Compound; Space group; Case; Functional; Remark; Result; expt.
β-tellurium trioxide; -; -; r²SCAN; -; "a 4.936 Å; c 13.06 Å; crystallographic density Dx 6.349 g/cc; average nearest-neighbor distance 1.914 Å; shortest center-to-vertex distance in the Te coordination polyhedron 1.914 Å; first-shell Te bond distance (max.) 1.914 Å"; a = 4.896, c = 13.022 Å (diffraction), density 5.07 g/cm³
ordered MgS₀.₈Se₀.₂; I4/mmm; -; r²SCAN; -; "a 3.715 Å; c 26.23 Å; crystallographic density Dx 3.017 g/cc; average nearest-neighbor distance 2.581 Å"; -
LaNiC2; Amm2; -; r²SCAN; -; "a 4.002 Å; unit-cell edge length b 4.541 Å; c 6.120 Å; crystallographic density Dx 6.618 g/cc; average nearest-neighbor distance 1.872 Å"; a = 3.96, b = 4.564, c = 6.203 Å (orthorhombic Amm2, powder XRD, on the paper's own axes)
lanthanum aluminum silicide LaAlSi₂; P3̄m1; -; r²SCAN; -; "a 4.171 Å; c 11.54 Å; crystallographic density Dx 4.243 g/cc; average nearest-neighbor distance 2.644 Å"; a = 4.196, c = 11.437 Å (diffraction)
zirconium tin platinum selenide Zr₂SnPtSe₈; P3m1; -; r2SCAN+D3(BJ); -; "a 3.774 Å; c 23.94 Å; crystallographic density Dx 6.344 g/cc; average nearest-neighbor distance 2.649 Å; shortest center-to-vertex distance in the Se coordination polyhedron 2.523 Å; first-shell Se bond distance (max.) 2.699 Å"; -
Cs2NaRhCl6; Fm-3m; -; r²SCAN; -; "a 10.29 Å; crystallographic density Dx 3.690 g/cc; average nearest-neighbor distance 2.662 Å"; -
wurtzite cadmium selenide; -; -; r²SCAN; -; "a 4.343 Å; c 7.084 Å; crystallographic density Dx 5.492 g/cc; average nearest-neighbor distance 2.657 Å; shortest center-to-vertex distance in the Cd coordination polyhedron 2.657 Å; first-shell Cd bond distance (max.) 2.663 Å"; a = 4.3, c = 7.011 Å (hexagonal, 297 K), density 5.66 g/cm³ (cadmoselite, wurtzite type, X-ray density)
chalcostibite CuSbS2; Pnma; +0.5% uniaxial strain along [001]; r²SCAN; -; "a 6.079 Å; unit-cell edge length b 3.786 Å; c 14.63 Å; crystallographic density Dx 4.919 g/cc; average nearest-neighbor distance 2.327 Å; shortest center-to-vertex distance in the Sb coordination polyhedron 2.437 Å"; "CuSbS2 (Pnma): a = 6.018, b = 3.796, c = 14.495 Å (diffraction, on the paper's own axes); unstrained CuSbS2 (chalcostibite, Pnma): density 4.95 g/cm³"
K2NaTlI4; P2/m; -; r²SCAN; -; "a 8.486 Å; unit-cell edge length b 4.898 Å; c 8.554 Å; crystallographic density Dx 4.023 g/cc; average nearest-neighbor distance 3.413 Å; conventional unit cell angle β 109.3 deg"; -
3C-silicon carbide; F4̄3m; -; r²SCAN; -; "a 4.355 Å; crystallographic density Dx 3.224 g/cc; average nearest-neighbor distance 1.886 Å; mean separation ⟨d⟩ between silicon and its 4 closest neighbors 1.886 Å"; a = 4.36 Å (β, cubic, 300 K), density 3.217 g/cm³ (β, zincblende, x-ray)
GeSi2C2Sn; P3m1; -; r²SCAN; -; "a 3.503 Å; c 8.790 Å; crystallographic density Dx 4.827 g/cc; average nearest-neighbor distance 2.060 Å"; -
barium zinc fluoride Ba₂ZnF₆; P3̄m1; -; r²SCAN; -; "a 5.788 Å; c 4.498 Å; crystallographic density Dx 5.779 g/cc; average nearest-neighbor distance 2.188 Å; shortest center-to-vertex distance in the Ba coordination polyhedron 2.756 Å; first-shell Ba bond distance (max.) 2.898 Å"; -
intermetallic PtPd₂; Cmcm; -; r²SCAN; -; "a 3.947 Å; unit-cell edge length b 11.73 Å; c 3.887 Å; crystallographic density Dx 15.05 g/cc; average nearest-neighbor distance 2.750 Å; shortest center-to-vertex distance in the Pt coordination polyhedron 2.741 Å"; -
intermetallic AuAg₄; I4/m; under 5 GPa; r²SCAN; -; "a 6.393 Å; c 4.073 Å; crystallographic density Dx 12.54 g/cc; average nearest-neighbor distance 2.856 Å; shortest center-to-vertex distance in the Ag coordination polyhedron 2.856 Å; first-shell Ag bond distance (max.) 2.872 Å"; -
β-lutetium pyrosilicate; -; -; r²SCAN; -; "a 6.758 Å; unit-cell edge length b 8.831 Å; c 4.727 Å; crystallographic density Dx 6.238 g/cc; average nearest-neighbor distance 1.731 Å; conventional unit cell angle β 102.1 deg"; a = 6.762, b = 8.835, c = 4.711 Å (293 K, X-ray diffraction, on the paper's own axes), density 6.23 g/cm³ (thortveitite type, monoclinic)
lithium copper hafnium bromide LiCuHfBr₆; R3; -; r2SCAN+D3(BJ); -; "a 6.665 Å; c 18.81 Å; crystallographic density Dx 5.014 g/cc; average nearest-neighbor distance 2.478 Å; shortest center-to-vertex distance in the Hf coordination polyhedron 2.544 Å; first-shell Hf bond distance (max.) 2.703 Å"; -
Sn₂Si₇C; R3m; ε_biax = -1.5% in the (0001) plane; r²SCAN; -; "a 3.808 Å; c 48.13 Å; crystallographic density Dx 3.677 g/cc; average nearest-neighbor distance 2.258 Å; shortest center-to-vertex distance in the Si coordination polyhedron 1.897 Å; first-shell Si bond distance (max.) 2.616 Å"; -
Ga2Se2S; Cm; -4.5% biaxial strain in the (100) plane; r2SCAN+D3(BJ); doubtful; "a 20.20 Å; crystallographic density Dx 5.147 g/cc; shortest center-to-vertex distance in the S coordination polyhedron 2.220 Å; first-shell S bond distance (max.) 2.506 Å; strain component in the direction normal to (100) 5.161 %"; -
intermetallic W₄Nb₃Mo; Cm; ε_biax = -0.75% in the (001) plane; r²SCAN; -; "a 5.510 Å; unit-cell edge length b 8.992 Å; c 5.616 Å; crystallographic density Dx 14.05 g/cc; average nearest-neighbor distance 2.746 Å; shortest center-to-vertex distance in the W coordination polyhedron 2.733 Å"; -
alpha-ZrNCl; Pmmn; -; r2SCAN+D3(BJ); -; "a 3.535 Å; unit-cell edge length b 4.120 Å; c 8.065 Å; crystallographic density Dx 3.978 g/cc; average nearest-neighbor distance 2.297 Å"; -
hafnium platinum sulfide HfPt₃S₈; P3̄m1; ε_biax = +3% in the (0001) plane; r2SCAN+D3(BJ); -; "a 3.673 Å; c 20.38 Å; crystallographic density Dx 7.116 g/cc; average nearest-neighbor distance 2.449 Å; shortest center-to-vertex distance in the Pt coordination polyhedron 2.414 Å; first-shell Pt bond distance (max.) 2.419 Å"; -
lanthanum lutetium oxide La₃LuO₆; P3m1; ε_[0001] = +3.6%, uniaxial; r²SCAN; -; "a 3.821 Å; c 12.49 Å; crystallographic density Dx 7.233 g/cc; average nearest-neighbor distance 2.356 Å; shortest center-to-vertex distance in the Lu coordination polyhedron 2.186 Å; first-shell Lu bond distance (max.) 2.247 Å"; -
iron zinc germanide Fe₆ZnGe; P4/mmm; ε_biax = +0.8% in the (001) plane; r²SCAN; -; "a 3.670 Å; c 7.171 Å; crystallographic density Dx 8.134 g/cc; average nearest-neighbor distance 2.562 Å; shortest center-to-vertex distance in the Ge coordination polyhedron 2.571 Å; first-shell Ge bond distance (max.) 2.595 Å"; -
PtGe2; Pnnm; -; r²SCAN; -; "a 5.763 Å; unit-cell edge length b 6.233 Å; c 2.956 Å; crystallographic density Dx 10.64 g/cc; average nearest-neighbor distance 2.505 Å; shortest center-to-vertex distance in the Ge coordination polyhedron 2.498 Å"; a = 5.779, b = 6.197, c = 2.914 Å (diffraction, on the paper's own axes)